First-principles data

When Ga2ZnO4 spinel is calculated with r2SCAN meta-GGA, the ΔEf is -2.04 eV atom⁻¹.
When SrAl2O4 [P6322] is calculated with MACE-MPA-0 (machine-learned potential), the ΔEf is -3.17 eV atom⁻¹. Experimentally, SrAl2O4 (P21) has a formation enthalpy of -2325 kJ/mol (298 K, Barin's thermochemical tables).
We ran r2SCAN meta-GGA on Pt2NiCr5N2 [I4/mmm, No. 139] and found that its ΔEf is -0.29 eV atom⁻¹.
We ran MS-B86bl on In4PN2Sb [P-4m2, No. 115] and found that its ΔEf is 0.26 eV atom⁻¹.
When Sn2Ta3Hf3 [R32, No. 155] is calculated with HSE06 hybrid DFT, the ΔEf is -0.12 eV atom⁻¹.
We ran SevenNet-0 (machine-learned potential) on Al4ZnAu [I41/amd, No. 141] and found that its ΔEf is -0.21 eV atom⁻¹.
When Zn2AuHf [F-43m, No. 216] is calculated with PET-OMat-S (machine-learned potential), the ΔEf is -0.31 eV atom⁻¹.
We ran r2SCAN meta-GGA on Ag2SrS2 [I41/amd, No. 141] and found that its ΔEf is -1.07 eV atom⁻¹.